| Crystal | Symmetry | System | Functional | Atomic volume [Å³/atom] | expt. |
|---|---|---|---|---|---|
| Ta4Nb2V | Cmmm | - | hybrid DFT (HSE06) | 17.6 | - |
| 4H-zinc sulfide | P63mc | - | DFT (LDA) | 18.5 | volume = 19.81 Å³/atom (4-layer polytype, diffraction) |
| BaAuNiAs2 | I-4m2 | - | DFT (r2SCAN) | 21.9 | - |
| Pb2HgSnS4 | Pmm2 | - | BEEF-vdW | 26.0 | - |
| Pb2SSe | I41/amd | at 3 GPa | AM05 | 25.9 | - |
| Ag2ZnSnSe3S | Cm | - | PET-MAD-S 1.6 (machine-learned potential) | 25.4 | - |
| YTiPdCu | F-43m | - | MS1 | 18.2 | - |
| BiLuO3 | R3c | - | DFT (PBEsol) | 14.9 | - |
| tetragonal perovskite lead titanate | - | -3.6% uniaxial strain along [100] | DFT (r2SCAN) | 13.3 | unstrained PbTiO3 (P4mm): volume = 12.67 Å³/atom (158 K, diffraction) |
| BeHg2TeSe2 | Cmc21 | - | MACE-MPA-0+D3(BJ) (machine-learned potential) | 26.2 | - |
| yttrium niobate (YNbO4) | P2/c | - | optB86b-vdW | 12.3 | YNbO4 (C2/c): volume = 12.36 Å³/atom (diffraction) |
| ScAlN2 | P-4m2 | - | AM05 | 12.3 | - |
| GaIn4N5 | I-4m2 | - | PET-MAD-S 1.6 (machine-learned potential) | 14.7 | - |
| 4H-germanium | - | +1.2% biaxial strain in the (11-20) plane | HSE12s | 23.3 | unstrained Ge (Fd-3m): volume = 22.63 Å³/atom (diffraction) |
| In4GaAs4Sb | I-4m2 | +1.5% biaxial strain in the (001) plane | hybrid DFT (HSE06) | 28.9 | - |
| La2O2BrI | P4mm | - | DFT (LDA) | 22.1 | - |